Calculated properties

[r²SCAN+rVV10 shifted to the HSE06 gap] lead(II) sulfide (P63/mmc, No. 194): refractive index at long wavelengths = 3.56, electronic permittivity = 12.7, refractive index at 589 nm = 4.31, birefringence at long wavelengths = 0.625, birefringence at 589 nm = 0.232, onset of direct absorption at 1 per μm = 0.95 eV [experimental value: PbS (Fm-3m): refractive index = 3.91 (average index), electronic permittivity = 17.2]
[r²SCAN+rVV10] La2PdS3 (C2/c, No. 15): electron density of states mass = 0.38 m_e, effective density of conduction states at 300 K = 6e+18 per cm³, distance to the next conduction band = 0.59 eV, hole mass = 0.83 m_e, hole density of states mass = 2.4 m_e, effective density of valence states at 300 K = 9.2e+19 per cm³
[HSE06] BiCa2SbZn (Cmc21, No. 36): theoretical least direct gap = 0.59 eV, theoretical band gap with spin-orbit coupling = 0.06 eV, theoretical least direct gap with spin-orbit coupling = 0.23 eV
[r²SCAN] Sr2ZnN2 (I4/mmm): electrons per atom (filled shells, Zn 3d) = 9.9, band centre from the valence band top (filled shells, Zn 3d) = -6.95 eV, electrons per atom (filled shells, N 2p) = 4.8, band centre from the valence band top (filled shells, N 2p) = -1.58 eV
[r²SCAN] STcTe (F-43m, No. 216): mean Bader basin volume (Tc) = 14.0 Å³, mean Bader basin volume (Te) = 29.4 Å³, mean Bader basin volume (S) = 21.6 Å³
[r²SCAN] Au2CrPd3 (Cmmm, No. 65): shear modulus = 47.3 GPa, Young's modulus = 129 GPa, Poisson ratio = 0.37, density = 13.5 g/cm³, hydrostatic bulk modulus = 162 GPa, universal anisotropy index = 1.6
[r²SCAN+rVV10] AcO3Rb3 (Imma, No. 74): nearest neighbours (Ac–O) = 2.34 Å, nearest neighbours (Rb–O) = 2.74 Å
[r²SCAN+U] F7Mn6O5 (Amm2, No. 38): elastic constant (C44) = 17.7 GPa, elastic constant (C55) = 69.8 GPa, elastic constant (C66) = 12.4 GPa
[r²SCAN+rVV10] CdI2 (P3m1): volume = 35.9 Å³ per atom [experimental value: CdI2 (R-3m): volume = 35.47 Å³/atom (diffraction)]
[r²SCAN] Cu7O12Y (Im-3, No. 204): energy above hull = 24 meV/atom, cohesive energy = 4.31 eV/atom, density = 6.39 g/cm³
[r²SCAN] Sc2MnCo5B2 (P4/mbm): states at the Fermi level per eV per atom of its element (Sc 3d) = 0.22, states at the Fermi level per eV per atom of its element (Mn 3d) = 0.29, states at the Fermi level per eV per atom of its element (Co 3d) = 0.33, states at the Fermi level per eV per atom of its element (B 2p) = 0.14
[r²SCAN] Ga2MnNi2 (P-3m1, No. 164): electrons per atom (filled shells, Mn 3d) = 5.6, band centre from the Fermi level (filled shells, Mn 3d) = -2.88 eV, electrons per atom (filled shells, Ni 3d) = 8.9, band centre from the Fermi level (filled shells, Ni 3d) = -2.10 eV, electrons per atom (filled shells, Ga 4s) = 1.2, band centre from the Fermi level (filled shells, Ga 4s) = -6.95 eV